Computed values

compound & space group & system & theory & remark & result & measured \\
\hline
cotunnite-type barium diiodide & - & - & BLYP & - & V/N 49.6 A^3/atom & volume = 42.18 Å³/atom (diffraction) \\
V$_2$CAs & P6$_3$/mmc & - & revTPSS & - & lattice parameter a 3.082 Å; cell parameter along the c axis 11.302 Å & a = 3.11, c = 11.3 Å (MAX phase) \\
fluorite CdF2 & Fm-3m & - & r2SCAN meta-GGA & - & isotropic shear modulus 34.7 GPa; Young's modulus of a randomly oriented polycrystal 94.6 GPa; c$_{11}$ 192 GPa; c$_{12}$ 74.6 GPa; c$_{13}$ 74.6 GPa; c$_{33}$ 192 GPa & shear modulus = 33.01 GPa (fluorite, 295 K, Hill average of single-crystal constants, ultrasonic pulse), C11 = 184 GPa (fluorite, single crystal, 295 K), C12 = 66.7 GPa \\
Fe$_2$BP$_3$O$_{12}$ & P6$_3$/m & - & DFT (PBEsol) & - & V/N 11.6 A^3/atom & volume = 11.49 Å³/atom (293 K, diffraction) \\
TmPt$_2$ & Fd$\bar{3}$m & - & r2SCAN+rVV10 & - & lattice parameter a 7.555 Å & a = 7.556 Å (MgCu2 type (C15)) \\
perovskite KZnF3 & Pm-3m & - & DFT (PBEsol) & - & optical dielectric constant 2.43 & electronic permittivity = 2.17 (single crystal, infrared reflectivity at room temperature) \\
CePt & Cmcm & - & RPBE & in its own antiferromagnetic order & net magnetization 0.00 μB per atom & - \\
chalcostibite copper antimony disulphide & - & - & r2SCAN meta-GGA & - & ω$_{max}$(Γ) with LO-TO splitting 346 1/cm & - \\
pyrochlore La2Hf2O7 & Fd-3m & - & r2SCANh & the highest polar mode's & TO phonon wavenumber at the Brillouin zone centre 502 1/cm & - \\
chalcopyrite CdGeP2 & I-42d & - & HSE06 hybrid DFT & - & lattice parameter a 5.761 Å; cell parameter along the c axis 10.843 Å & a = 5.741, c = 10.775 Å (chalcopyrite, 298 K) \\
BaCoF$_4$ & Cmc2$_1$ & - & BLYP & in its own antiferromagnetic order & net magnetization 0.00 μB per atom & - \\
cubic rubidium trifluoromanganate & - & - & HSEsol & in its own antiferromagnetic order & net magnetization 0.00 μB per atom & - \\
witherite (barium carbonate) & Pnma & - & r2SCAN+D4 & - & V/N 15.1 A^3/atom & volume = 15.23 Å³/atom (diffraction) \\
KZn4B3O9 & No. 13 & - & LAK & - & lattice parameter a 6.961 Å; length of lattice vector b 5.026 Å; cell parameter along the c axis 12.574 Å; lattice parameter β 93.22 ° & - \\
ZnSc2S4 & Fd-3m & on the r2SCAN structure & G0W0 from r2SCAN, plus r2SCAN's shift by spin-orbit coupling & - & calculated minimum direct band gap 2.04 eV & band gap = 2.07 eV (powder, diffuse reflectance) \\
CsBiGeS4 & P21/c & on the r2SCAN+rVV10 structure & DD-r2SCANH with spin-orbit coupling & - & calculated minimum direct band gap 2.81 eV & - \\
rock salt rubidium fluoride & - & - & vdW-DF-cx & - & ΔH$_f$ -2.76 eV per atom & formation enthalpy = -558 kJ/mol (298 K, thermochemical tables) \\
Fe2P-type Pt2Ge & P-62m & - & DFT-LDA & - & ΔH$_f$ -0.37 eV per atom & - \\
orthorhombic caesium lead bromide & - & - & r2SCANh & - & lattice parameter a 8.454 Å; length of lattice vector b 11.804 Å; cell parameter along the c axis 8.128 Å & a = 5.874 Å (perovskite, on the paper's own axes) \\
CsYCdSe$_3$ & Cmcm & - & r2SCAN meta-GGA & - & ΔH$_f$ -1.61 eV per atom & - \\
ceria (ceric oxide) & Fm$\bar{3}$m & - & rVV10 & - & lattice parameter a 5.504 Å & a = 5.409 Å (polycrystal, Powder X-ray diffraction) \\
cadmium dichloride & R$\bar{3}$m & - & PET-MAD, harmonic, on a structure that the potential relaxed and DFT didn't & without LO-TO splitting & maximum zone-center phonon frequency (no LO-TO splitting) 224 1/cm & - \\
kyawthuite (bismuth antimonate) & C2/c & - & r2SCAN+rVV10 & - & ΔH$_f$ -1.59 eV per atom & - \\
rock-salt RbBr & Fm-3m & on the r2SCAN+rVV10 structure & QSGW & - & calculated band-gap energy 8.55 eV & band gap = 7.7 eV (single crystal) \\